Ni3Sn intermetallic (#194) (+1.6% biaxial strain in the (10-10) plane) was studied in DFT (r2SCAN), where its length of lattice vector c equals 4.275 Å, its theoretical density equals 9.584 g/cm^3, its average nearest-neighbor distance ⟨dNN⟩ equals 2.528 Å, its shortest center-to-vertex distance in the Sn coordination polyhedron equals 2.607 Å, its longest Sn bond length in the first coordination shell equals 2.665 Å and its out-of-plane strain normal to (10-10) equals -1.287 %. Experiment gives unstrained Ni3Sn (Mg3Cd type (D0_19), low-temperature form, P63/mmc) a = 5.286, c = 4.242 Å.
Ga4N3As (P3m1) (+1.5% biaxial strain in the (10-10) plane) was studied in DFT (r2SCAN), where its length of lattice vector c equals 11.45 Å, its theoretical density equals 5.853 g/cm^3, its average nearest-neighbor distance ⟨dNN⟩ equals 2.019 Å, its shortest center-to-vertex distance in the Ga coordination polyhedron equals 1.954 Å, its longest Ga bond length in the first coordination shell equals 2.040 Å and its out-of-plane strain normal to (10-10) equals -1.129 %.
rutile RuO2 (+1.5% uniaxial strain along [100]) was studied in DFT (r2SCAN), where its length of lattice vector c equals 3.103 Å, its theoretical density equals 7.075 g/cm^3, its average nearest-neighbor distance ⟨dNN⟩ equals 1.937 Å, its shortest center-to-vertex distance in the Ru coordination polyhedron equals 1.937 Å, its longest Ru bond length in the first coordination shell equals 1.984 Å and its average transverse strain equals -0.656 %. As measured, unstrained RuO2 (P42/mnm) has a = 4.49, c = 3.106 Å. As measured, unstrained RuO2 (rutile, P42/mnm) has a density of 6.97 g/cm³.
Within r2SCAN+rVV10, Ge2O3 (#148) (remark: doubtful: two programs disagree under rVV10) is found to have a length of lattice vector c of 19.57 Å.
cinnabar (HgS) (+3% biaxial strain in the (0001) plane) was studied in r2SCAN+D3(BJ), where its length of lattice vector c equals 9.378 Å, its theoretical density equals 7.683 g/cm^3, its average nearest-neighbor distance ⟨dNN⟩ equals 2.380 Å, its shortest center-to-vertex distance in the S coordination polyhedron equals 2.380 Å, its longest S bond length in the first coordination shell equals 2.380 Å and its out-of-plane strain normal to (0001) equals -1.858 %. In the lab, unstrained HgS (cinnabar, P3121) shows a = 4.15, c = 9.51 Å. In the lab, unstrained HgS (red, hexagonal, P3121) shows a density of 8.17 g/cm³ (298 K).
Mn3Co4Ge (I4/mmm) (+1.6% biaxial strain in the (100) plane) was studied in DFT (r2SCAN), where its length of lattice vector c equals 11.58 Å, its theoretical density equals 8.367 g/cm^3, its average nearest-neighbor distance ⟨dNN⟩ equals 2.456 Å, its shortest center-to-vertex distance in the Co coordination polyhedron equals 2.451 Å, its longest Co bond length in the first coordination shell equals 2.507 Å and its out-of-plane strain normal to (100) equals -1.013 %.
IF (#63) was studied in r2SCAN+D3(BJ), where its length of lattice vector c equals 7.486 Å, its average nearest-neighbor distance ⟨dNN⟩ equals 2.154 Å and its mean bond length at the F site for 2-fold coordination equals 2.154 Å.
Within DFT (r2SCAN), wurtzite BP (P63mc) (+1.5% biaxial strain in the (10-10) plane) is found to have a length of lattice vector c of 5.369 Å, a theoretical density of 2.901 g/cm^3, an average nearest-neighbor distance ⟨dNN⟩ of 1.962 Å, a shortest center-to-vertex distance in the B coordination polyhedron of 1.962 Å, a longest B bond length in the first coordination shell of 2.007 Å and an out-of-plane strain normal to (10-10) of -0.254 %. As measured, unstrained BP (sphalerite, F-43m) has a density of 2.97 g/cm³ (theoretical (X-ray) density).
Within r2SCAN+rVV10, hexagonal BN (+1% uniaxial strain along [11-20]) is found to have a length of lattice vector c of 6.461 Å, a theoretical density of 2.334 g/cm^3, an average nearest-neighbor distance ⟨dNN⟩ of 1.445 Å, a shortest center-to-vertex distance in the N coordination polyhedron of 1.445 Å, a longest N bond length in the first coordination shell of 1.453 Å and an average transverse strain of -0.106 %. Experimentally, unstrained BN (hexagonal, P63/mmc) has a density of 2.25 g/cm³ (theoretical). Experimentally, unstrained BN (hexagonal, graphite type, P63/mmc) has a = 2.51, c = 6.69 Å (298 K).
the cobalt hafnium silicide Co2HfSi2 (#139) (-1.5% biaxial strain in the (100) plane) was studied in DFT (r2SCAN), where its length of lattice vector c equals 9.412 Å, its theoretical density equals 9.126 g/cm^3, its average nearest-neighbor distance ⟨dNN⟩ equals 2.327 Å, its shortest center-to-vertex distance in the Si coordination polyhedron equals 2.196 Å, its longest Si bond length in the first coordination shell equals 2.293 Å and its out-of-plane strain normal to (100) equals 1.193 %.
Within hybrid DFT (HSE06), SnSiO4 (#82) (-3.6% uniaxial strain along [100]) is found to have a length of lattice vector c of 7.976 Å, a theoretical density of 3.265 g/cm^3, an average nearest-neighbor distance ⟨dNN⟩ of 1.671 Å, a shortest center-to-vertex distance in the O coordination polyhedron of 1.620 Å, a longest O bond length in the first coordination shell of 1.622 Å and an average transverse strain of 0.271 %.
AuZnIn2 (P63/mmc) was studied in DFT (r2SCAN) (remark: doubtful), where its length of lattice vector c equals 10.59 Å.
Within DFT (r2SCAN), palmierite-type Nb2Ba3O8 (#166) (-2% biaxial strain in the (10-10) plane) is found to have a length of lattice vector c of 20.93 Å, a theoretical density of 5.415 g/cm^3, an average nearest-neighbor distance ⟨dNN⟩ of 2.015 Å, a longest Ba bond length in the first coordination shell of 2.764 Å and an out-of-plane strain normal to (10-10) of 2.294 %. Measurements on unstrained Nb2Ba3O8 (R-3m) find a = 6.048, c = 21.289 Å (diffraction).
Zr4GeC2S (#187) was studied in DFT (r2SCAN) (remark: doubtful: two programs disagree under PBEsol), where its length of lattice vector c equals 12.95 Å.
Fe5NiGa2 intermetallic (#139) (-3% biaxial strain in the (100) plane) was studied in DFT (r2SCAN), where its length of lattice vector c equals 7.315 Å, its theoretical density equals 8.628 g/cm^3, its average nearest-neighbor distance ⟨dNN⟩ equals 2.445 Å, its shortest center-to-vertex distance in the Ni coordination polyhedron equals 2.445 Å, its longest Ni bond length in the first coordination shell equals 2.569 Å and its out-of-plane strain normal to (100) equals 1.933 %.
tetragonal BaO2 (+0.75% uniaxial strain along [001]) was studied in DFT (r2SCAN) (remark: doubtful: two programs disagree under PBEsol), where its length of lattice vector c equals 6.909 Å and its shortest center-to-vertex distance in the Ba coordination polyhedron equals 2.714 Å. Experimentally, unstrained BaO2 (C11, I4/mmm) has a = 3.806, c = 6.841 Å.
the magnesium zinc telluride MgZnTe2 (#115) (+1.5% biaxial strain in the (100) plane) was studied in DFT (r2SCAN), where its length of lattice vector c equals 6.432 Å, its theoretical density equals 4.516 g/cm^3, its average nearest-neighbor distance ⟨dNN⟩ equals 2.711 Å, its shortest center-to-vertex distance in the Te coordination polyhedron equals 2.676 Å, its longest Te bond length in the first coordination shell equals 2.805 Å and its out-of-plane strain normal to (100) equals -1.053 %.
BiAlScLiO6 (#146) (-3% uniaxial strain along [1-100]) was studied in DFT (r2SCAN), where its length of lattice vector c equals 13.92 Å, its theoretical density equals 5.895 g/cm^3, its average nearest-neighbor distance ⟨dNN⟩ equals 1.956 Å, its shortest center-to-vertex distance in the Al coordination polyhedron equals 1.888 Å, its longest Al bond length in the first coordination shell equals 1.976 Å and its average transverse strain equals 0.848 %.
the beryllium silver titanium sulfide BeAg2TiS4 (#121) (-3% uniaxial strain along [100]) was studied in hybrid DFT (HSE06), where its length of lattice vector c equals 11.88 Å, its theoretical density equals 4.121 g/cm^3, its average nearest-neighbor distance ⟨dNN⟩ equals 2.256 Å, its shortest center-to-vertex distance in the Ti coordination polyhedron equals 2.278 Å, its longest Ti bond length in the first coordination shell equals 2.278 Å and its average transverse strain equals 1.217 %.
Within DFT (r2SCAN), Y3Ru2Au intermetallic (#123) (+3% uniaxial strain along [100]) is found to have a length of lattice vector c of 10.27 Å, a theoretical density of 8.817 g/cm^3, an average nearest-neighbor distance ⟨dNN⟩ of 2.967 Å, a shortest center-to-vertex distance in the Y coordination polyhedron of 2.926 Å, a longest Y bond length in the first coordination shell of 3.542 Å and an average transverse strain of -0.952 %.
Within DFT (r2SCAN), Cs2P2SO5 (#44) (+2% biaxial strain in the (001) plane) (remark: doubtful: two programs disagree under PBEsol) is found to have a length of lattice vector c of 8.078 Å.
Within DFT (r2SCAN), rhombohedral NbKO3 (+1% biaxial strain in the (11-20) plane) is found to have a length of lattice vector c of 7.055 Å, a theoretical density of 4.531 g/cm^3, an average nearest-neighbor distance ⟨dNN⟩ of 2.061 Å, a shortest center-to-vertex distance in the O coordination polyhedron of 1.878 Å, a longest O bond length in the first coordination shell of 2.196 Å and an out-of-plane strain normal to (11-20) of -0.597 %. Measurements on unstrained NbKO3 (Amm2) find a density of 4.59 g/cm³ (298 K).
Within DFT (r2SCAN), ZnHg5Se2Te4 (#156) (remark: doubtful: two programs disagree under PBEsol) is found to have a length of lattice vector c of 22.09 Å.
Ga4AsSb3 (#115) was studied in DFT (r2SCAN) (remark: doubtful: two programs disagree under PBEsol), where its length of lattice vector c equals 12.01 Å.